DFT results

Crystal	Symmetry	Case	Method	Average volume per atom [Å³/atom]	measured
Fe2PtPd	P4/mmm, tetragonal	-	SevenNet-0 (machine-learned potential)	14	-
Mg4YSc3Ir2	Amm2, orthorhombic	-2.25% biaxial strain in the (010) plane	r2SCAN+SOC	21	-
Hg2InAlI4	P1, triclinic	-	r2SCAN meta-GGA	40	-
Sr5AsP7	Cm	-	DFT (PBEsol)	25	-
AgHgPS4	Pc, monoclinic	-	r2SCAN meta-GGA	22	-
CdZn4Se2Te3	R3m	-	SevenNet-l3i5 (machine-learned potential)	28	-
NbW4VC6	P-6m2	-	revTPSS	10	-
ScIrRhGa	I-4m2	-	r2SCAN+SOC	15	-
YbNi4Cd	F-43m, cubic	-3% biaxial strain in the (111) plane	r2SCAN meta-GGA	13	-
LiInS	Cmcm, orthorhombic	-	PET-MAD-S 1.6 (machine-learned potential)	23	-
CuIrS2	R-3m	-	HSE06 hybrid DFT	19	-
MgCdS2	P-4m2, tetragonal	-2.4% biaxial strain in the (001) plane	mBEEF	24	-
AlGeP	P3m1	-	HSE06 hybrid DFT	21	-
HfIrCu2	P4/mmm, tetragonal	-	rSCAN	15	-
InGa2N3	Imm2, orthorhombic	at 7.5 GPa	GFN1-xTB (tight binding)	13	-
TlSe-type InTe	-	-	N12	31	InTe (Fm-3m): volume 29.22 Å³/atom (diffraction)